Computed values

formula; symmetry; case; theory; remark; result; experiment
ilmenite-type MgGeO3; R-3; -; G0W0@r2SCAN; -; offset of the lowest direct bandgap above the fundamental bandgap in one-shot GW before excitonic corrections 0.13 eV; -
cubic AsCo7Si16; Fm-3m, No. 225; -; r2SCAN meta-GGA; -; incompressibility 173 GPa; -
trigonal LiNiSb2; P-3m1, No. 164; -; r2SCAN meta-GGA; -; net spin moment 0.0 Bohr magnetons per atom; -
hexagonal FeGdNi4; P-6m2, No. 187; -; r2SCAN meta-GGA; -; "density 9.02 g cm⁻³; energy above the convex hull of competing phases 41 meV atom⁻¹; atomization energy per atom 4.76 eV/atom; electronic density of states at the Fermi level N(E_F) 0.72 per eV per atom"; -
full-Heusler MnNi2Sn; -; double counting: fixed, kelvin: 600; r2SCAN+DMFT at 600 K with a fixed double counting; -; relative DMFT spectral weight of the magnetic ions at the poorer gap edge (taken as 0 for no gap or a gap set by a wide band) 0.00 %; -
monoclinic FeNi5; C2/m, No. 12; -; r2SCAN meta-GGA; -; mean atomic volume 11 Å3/atom; -
orthorhombic NiSi3Sm (1 1 1) surface; Cmmm, No. 65; NM calculation; r2SCAN meta-GGA; -; work function φ 3.8 eV; -
Ca7Sb3O2; I4/mmm; -; r2SCAN meta-GGA; -; mean atomic volume 24 Å3/atom; -
orthorhombic Al4Pu; Imma, No. 74; -; r2SCAN meta-GGA; -; incompressibility 78 GPa; -
Ba2Cu2Cd2S5; C2/m; (310) surface; r2SCAN meta-GGA; -; specific surface energy 0.5 J m⁻²; -
wolframite-type O4ScTa (0 1 0) surface; P2/c, No. 13; -; band alignment in G0W0 (on r2SCAN's bands); -; "G₀W₀ ionisation potential (IP) 8.48 eV; E_vac − E_CBM (G0W0, most stable face) 2.13 eV"; -
rhombohedral B3Ba3O9Sc; R-3, No. 148; -; r2SCAN meta-GGA; -; E_f -3.2 eV/atom; -
GdZnGe; P63/mmc; -; r2SCAN meta-GGA; -; "modulus of elasticity in shear 60 GPa; elastic modulus 146 GPa"; -
SrLa7Cu4Sn4O24; Pm; -; r2SCAN meta-GGA; -; "site magnetic moment (max.) 0.58 μ_B; spontaneous magnetization 0.00 T; absolute DOS spin polarization at E_F 0.00 %; magnetic energy difference ΔE = E_other − E_FM (lowest-energy other order) -40 meV per magnetic atom"; -
Pr2Zr3O8Br2; Pbcn; (110) surface; r2SCAN meta-GGA; 4f levels left out; E_vac − E_VBM 6.6 eV; -
monoclinic Al2InP3; Cc, No. 9; fluorine interstitial defect (F_{i}); the study of a defect in HSE06 (with r2SCAN's lattice and size correction); -; "E_C − E_D (HSE06) 1.77 eV; E_A − E_VBM of the defect (HSE06) 0.56 eV; deepest defect level from the nearest band edge (HSE06) 0.56 eV"; -
tetragonal Bi2OS2; P4/nmm, No. 129; start: r²SCAN; GW (G0W0@r2SCAN); -; theoretical electronic band gap 1.3 eV; optical gap 0.99 eV (from a Tauc plot that assumes a direct transition, at an unstated temperature, by diffuse reflectance, on a powder)
tetragonal BrF2IPb2 (1 1 0) surface; P4mm, No. 99; -; r2SCAN+rVV10; -; "electron affinity (semilocal DFT) 3.79 eV; semilocal ionisation potential IP = E_vac − E_V 6.29 eV"; -
orthorhombic GdHgRbSe3; Cmcm, No. 63; -; r2SCAN meta-GGA; -; mean atomic volume 31 Å3/atom; -
monoclinic GdMoO6Sr2; P21/c, No. 14; -; r2SCAN+U; -; E_f -3.0 eV/atom; -
Sc2RuGa8; P4/mmm; -; r2SCAN meta-GGA; -; E_f -0.5 eV/atom; -
monoclinic N3ZnZr6 (3 0 -1) surface; P21/m, No. 11; -; r2SCAN meta-GGA; -; specific surface energy 1.7 J m⁻²; -
KCaPt6B2; P6/mmm; (10-13) surface; r2SCAN+rVV10; -; specific surface energy 1.6 J m⁻²; -
monoclinic AgP2; P21/c, No. 14; -; r2SCAN meta-GGA; -; "modulus of elasticity in shear 29 GPa; elastic modulus 78 GPa"; -
monoclinic Al5Cu4Ni (3 1 -3) surface; C2/m, No. 12; NM calculation; r2SCAN meta-GGA; -; specific surface energy 1.6 J m⁻²; -
Cu2BeGeSe4; I-4; -; r2SCAN meta-GGA; -; incompressibility 72 GPa; -
triclinic O24Ti15V (0 1 1) surface; P1, No. 1; -; r2SCAN+U; with the H2O split; E_ads(H2O) on a metal or metalloid ion -1.33 eV; -
monoclinic Al8BiIn7O32Zn8; C2/m, No. 12; -; r2SCANh; -; mean atomic volume 12 Å3/atom; -
monoclinic C3TaTi5 (0 1 0) surface; C2/m, No. 12; -; r2SCAN meta-GGA; -; r²SCAN adsorption energy of H -1.224 eV; -
tetragonal Pd8Sn; I4/mmm, No. 139; -; r2SCAN meta-GGA; -; "modulus of elasticity in shear 43 GPa; elastic modulus 119 GPa"; -
dehydroxylated pyrophyllite (Al2O11Si4); P-1, No. 2; -; r2SCAN+D4; -; theoretical electronic band gap 5.0 eV; -
rhombohedral Au2Nd2Zn15 (10-11) surface; R-3m, No. 166; -; r2SCAN meta-GGA; -; specific surface energy 1.2 J m⁻²; -